According to HSE06 hybrid DFT, the Pt-Zn-Al compound Pt4ZnAl3 [I4/mmm, No. 139] (remark: doubtful: it includes the strain energy of another functional's geometry) has a heat of formation of -1.03 eV per atom.
At the HSE06 hybrid DFT level, a neutral Se interstitial in TlYSeTe [R3m, No. 160] (28-atom supercell) shows a calculated widest band gap in the vicinity of the Fermi level of 1.529 eV and a calculated occupied-unoccupied gap of 1.529 eV.
At the r2SCAN meta-GGA level, the (100) surface of MgAu8Ga2 [C2/m] (14.2 Å film) shows a near-Fermi-level density of states (DOS, window half-width ≈ 0.2 eV) of 0.253 states/eV per atom.
According to WC, Te replacing S (site 4 of 4) in PdK4P2S8 [P-1, No. 2] (1/16 substitution) has a calculated widest band gap in the vicinity of the Fermi level of 1.484 eV and a calculated occupied-unoccupied gap of 1.484 eV.
According to HSE06 hybrid DFT, the (100) facet of zirconium palladium silicide Zr2PdSi2 [Immm, No. 71] (5.7 Å thick film) has a calculated energy band gap of 0.00 eV.
At the r2SCAN+rVV10 level, Zn substituting for Ni in Mg2Ni3As [R-3m] (1 in 12) shows a substitution energy of 0.48 eV.
According to DFT (PBEsol), Cr replacing Al in delafossite copper(I) aluminate [R-3m, No. 166] (1/16 substitution) has a substitution energy of 2.78 eV.
According to r2SCAN+SOC, Cu substituting for Zn (6-fold site) in SrZn5 [P6/mmm] (1 in 30) has a near-Fermi-level density of states (DOS, window half-width ≈ 0.4 eV) of 0.375 states/eV per atom.
At the DFT (PBEsol) level, As substituting for Te (site 2 of 3) in Mg2Cd2SeTe3 [C2] (1 in 12) (remark: doubtful: the moment doesn't fit the electron count, so bands are partly filled on this k-mesh) shows a calculated widest band gap in the vicinity of the Fermi level of 0.934 eV and a calculated occupied-unoccupied gap of 0.000 eV.
At the HSE06 hybrid DFT level, Ga4NP3 [Pmm2, No. 25] shows a calculated widest band gap in the vicinity of the Fermi level of 0.650 eV and a calculated occupied-unoccupied gap of 0.650 eV.
At the DFT (PBEsol) level, the (100) facet of strontium arsenide [Immm, No. 71] (11.4 Å thick film) shows a surface energy per unit area of 0.76 J m⁻².
According to DFT-LDA, Ge3SSeTe [P1, No. 1] has a calculated widest band gap in the vicinity of the Fermi level of 0.279 eV and a calculated occupied-unoccupied gap of 0.279 eV.
At the MN15 level, vanadium replacing Sb (site 2 of 2) in GST124 [R3m, No. 160] (1/8 substitution) (remark: doubtful: the moment doesn't fit the electron count, so bands are partly filled on this k-mesh) shows a calculated widest band gap in the vicinity of the Fermi level of 0.463 eV, a calculated occupied-unoccupied gap of 0.000 eV, a net spin magnetisation per cell of 2.5 μB and a maximum site-projected spin moment of 2.659 μB.
At the r2SCAN+D3(BJ) level, Sb replacing S (site 6 of 8) in tantalum tungsten vanadium sulfide Ta2WVS8 [P3m1, No. 156] (1/24 substitution) shows a maximum site-projected spin moment of 1.022 μB.
According to r2SCAN+SOC, CaLaAsSe [R3m] (remark: doubtful: it includes the strain energy of another functional's geometry) has a heat of formation of -2.02 eV per atom.
According to r2SCAN0, a neutral P antisite on the Al site (site 2 of 6) in Al3NP2 [P3m1, No. 156] (36-atom supercell) has a calculated widest band gap in the vicinity of the Fermi level of 1.541 eV and a calculated occupied-unoccupied gap of 1.541 eV.
According to HSE06 hybrid DFT, P replacing vanadium in α-copper(II) orthovanadate [P-1, No. 2] (1/4 substitution) has a calculated widest band gap in the vicinity of the Fermi level of 2.972 eV, a calculated occupied-unoccupied gap of 2.972 eV, a net spin magnetisation per cell of 5.999 μB and a maximum site-projected spin moment of 0.764 μB. When undoped Cu3V2O8 (P-1) is measured, the band gap is 2.18 eV (powder, diffuse reflectance).
At the DFT (PBEsol) level, the (001) facet of Ru-Co-Al compound RuCoAl [Cmcm, No. 63] (6.4 Å thick film) shows a near-Fermi-level density of states (DOS, window half-width ≈ 0.2 eV) of 1.271 states/eV per atom, a spin polarisation near the Fermi level of -26.28 % and a maximum site-projected spin moment of 1.619 μB.
According to MEAM (force field), the V-Pd compound VPd11 [Cmmm, No. 65] has a volume of 14.6 Å3/atom.
According to rev-vdW-DF2, ordered ZnIn2Se0.5S3.5 [Pm, No. 6] has an average nearest-neighbor distance around S (CN = 3) of 2.511 Å and an average nearest-neighbor distance around Se (CN = 3) of 2.608 Å.
According to HISS, a thin film exposing the (101) face of lanthanum titanium nitride La3Ti2N6 (around 8 Å in thickness, indices relative to the ordered structure's axes, outermost Ti exchanged for V) has an IP of 4.84 eV.
According to HLE17, the (001) facet of Ag2BaGeS4 [I222, No. 23] (15.9 Å thick film) has an IP of 6.45 eV.
According to HSE06 hybrid DFT, a neutral Ga antisite on the Sc site (site 1 of 2) in scandium gallium oxide ScGaO3 [R3, No. 146] (relative to the pure elements, supercell of 40 atoms) (remark: doubtful: it includes the strain energy of another functional's geometry) has a defect formation enthalpy ΔHf of 4.19 eV.
According to DFT (PBEsol), the (100) surface of Pr2CuO4 [I4/mmm] (5.9 Å film) has an electron work function of 3.03 eV.
According to DFT (PBEsol), the Fe-Co-Pt compound FeCoPt [P-6m2, No. 187] has a B0 of 233 GPa.
At the r2SCAN meta-GGA level, the (110) surface of Co2PdNi2 [I4/mmm] (5.4 Å film) shows a mean NN distance of 2.445 Å, a film thickness measured between the outermost atomic centers of 3.969 Å and a separation of the closest pair of atoms of 2.386 Å.
At the SevenNet-0+D3(BJ) (machine-learned potential) level, the niobium vanadium oxide Nb3VO10 [P1, No. 1] shows a mixing enthalpy with respect to C2/c Nb2O5 and C2/c V2O5 of 10.77 meV atom⁻¹.
According to r2SCAN meta-GGA, N replacing S (site 2 of 3) in enargite-type Cu3SbS4 (1/16 substitution) has a unit cell dimension a of 7.479 Å, a unit-cell edge length b of 6.479 Å, a cell length c of 6.200 Å, an avg. dopant–NN distance (4 neighbors) of 1.978 Å and a ΔV_atom/V_atom of -2.967 %.
According to PET-OMat-S (machine-learned potential), the Ni-Au compound Ni8Au3 [C2/m, No. 12] has a heat of formation of 0.09 eV per atom.
At the r2SCAN+rVV10 level, the Co-Pt-Ni-Al compound CoPtNi3Al5 [P4mm, No. 99] shows a near-Fermi-level density of states (DOS, window half-width ≈ 0.4 eV) of 0.437 states/eV per atom.
At the HSE06 hybrid DFT level, ordered Cd0.8Zn0.2S0.2Te0.4Se0.4 [C2, No. 5] shows a calculated energy band gap of 1.42 eV.
According to r2SCAN+D4, a neutral S interstitial in CdZn4SSe4 [I-4m2] (30-atom cell, from the pure elements) (remark: doubtful: it includes the strain energy of another functional's geometry) has a defect formation enthalpy ΔHf of 1.26 eV.